DFT results

compound  space group  system  functional  remark  result  observed
AlSnTe3 (aluminum tin telluride)  P-31m, No. 162  (0001)-plane biaxial strain: +2%, cell clamped out of plane  rVV10  -  lowest optical phonon at the zone centre (negative if imaginary) 23.87 cm⁻¹  -
Pt-Ni-Au compound Pt3Ni2Au  P4/mmm, No. 123  -  HSE06 hybrid DFT  doubtful  volume 14.5 Å³ per atom  -
Ta-Pt compound Ta5Pt2  I4/mmm, No. 139  -  SOGGA  -  calculated band gap 0.00 eV  -
Zr-Ta-Au compound ZrTaAu8  Cmmm, No. 65  -  r2SCAN meta-GGA  -  density 17.09 g/cm³; mean distance to the nearest neighbour 2.886 Å; lattice constant a 4.274 Å; lattice constant b 19.66 Å; lattice constant c 4.273 Å; mean distance from the Zr site to its 12 nearest neighbours 2.932 Å  -
BiSbTe2Br2  Pm, No. 6  at the lattice parameters of BiSbTe2I2  rVV10  without LO-TO splitting  top optical phonon 160 cm⁻¹  -
Ag3PS4  P-43m, No. 215  (111)-plane biaxial strain: +1.5%, cell clamped out of plane  HSE06 hybrid DFT  without LO-TO splitting  top optical phonon 493 cm⁻¹  -
CdHg2Zn3Te6 (cadmium mercury zinc telluride)  Pmm2, No. 25  -  PET-OMat-S+D3(BJ) (machine-learned potential)  -  bulk modulus 43 GPa  -
Zn3Se2Te  P3m1, No. 156  -  r2SCAN meta-GGA  -  calculated smallest direct gap 1.042 eV  -
VInO4-V  -  ε_biax = -1.5% in the (100) plane  DFT (PBEsol)  -  volume 10.8 Å³ per atom  unstrained VInO4 (Cmcm): volume 13.53 Å³/atom (diffraction)
TiCrSi2C4  P3m1, No. 156  -  MACE-MPA-0 (machine-learned potential)  -  shear modulus (Hill average) 78.68 GPa; Young's modulus (Hill average) 202.0 GPa; elastic constant C11 286.6 GPa; elastic constant C12 102.0 GPa; elastic constant C13 81.22 GPa; elastic constant C33 296.7 GPa  -
SnI2  P3m1  on the lattice of PbI2  DD-r²SCANH  -  calculated band gap 2.85 eV  SnI2 (C2/m): optical gap 2.57 eV (the direct exciton band, at 13 K, by polarised reflectivity, on a single crystal)
ordered GaP0.25As0.75  Pmm2, No. 25  -  r²SCAN0  -  calculated smallest direct gap 2.552 eV  GaP0.25As0.75 (alloy, F-43m): band gap 1.72 eV (film, photoluminescence)
LaPtSbO6  P312  -  DFT (PBEsol)  -  lowest optical phonon at the zone centre (negative if imaginary) 118.7 cm⁻¹; mean electronic relative permittivity 4.965; long-wavelength refractive index (mean over directions) 2.228; birefringence (extraordinary less ordinary index) -0.230  -
HgI  Cmme  -  HSE06+D3(BJ)  -  density of states within about 0.2 eV of the Fermi level 0.605 states/eV per atom; mean Fermi velocity 4.144 10⁵ m/s  -
Zn4Mg2S2Te3Se  C2, No. 5  -  HSE06 hybrid DFT  doubtful: it includes the strain energy of another functional's geometry  energy of mixing from MgZn2SSe2 and MgZn2STe2 in the Imm2 structure -0.099 meV/atom  -
Sr2Au3Ge (strontium gold germanide)  R-3m, No. 166  (0001)-plane biaxial strain: +1.5%, cell clamped out of plane  HISS  -  lowest optical phonon at the zone centre (negative if imaginary) 22.61 cm⁻¹  -
Nb-Ag-Ga compound NbAgGa2  P4/mmm, No. 123  -  SCAN  -  energy of formation -0.24 eV per atom  -
Y-Sc-Ag compound YScAg4  C2/m, No. 12  ε_biax = +0.5% in the (010) plane  r2SCAN meta-GGA  -  lowest optical phonon at the zone centre (negative if imaginary) 75.82 cm⁻¹  -
Ba2SrCu3O6 (barium strontium copper oxide)  C2/m, No. 12  ε_biax = +0.8% in the (100) plane  DFT (PBEsol)  without LO-TO splitting  top optical phonon 446 cm⁻¹  -
Sr4N2HCl  R-3m, No. 166  -  PBE0  -  calculated smallest direct gap 3.644 eV; shear modulus (Hill average) 30.99 GPa; Young's modulus (Hill average) 76.22 GPa; elastic constant C11 104.0 GPa; elastic constant C12 29.79 GPa; elastic constant C13 21.74 GPa  -
ZrW2N3  Cm  -  r2SCAN meta-GGA  -  volume 10.8 Å³ per atom  -
LiC2O2  C2/m, No. 12  (010)-plane biaxial strain: +2%, cell clamped out of plane  DFT (PBEsol)  -  energy relative to the unstrained cell 2.989 meV/atom; mean in-plane stress, positive in tension 2.061 GPa  -
Zn3Mg3S2Se2Te2  C2, No. 5  -  r2SCAN meta-GGA  -  energy of formation -1.07 eV per atom  -
ZrTaFe2  P4/mmm  on the lattice of ZrTaRu2  LDA (VWN)  -  density of states within about 0.2 eV of the Fermi level 0.896 states/eV per atom; mean Fermi velocity 2.635 10⁵ m/s; spin polarisation near the Fermi level 52.58 %; largest spin moment on one atom 0.796 μB  -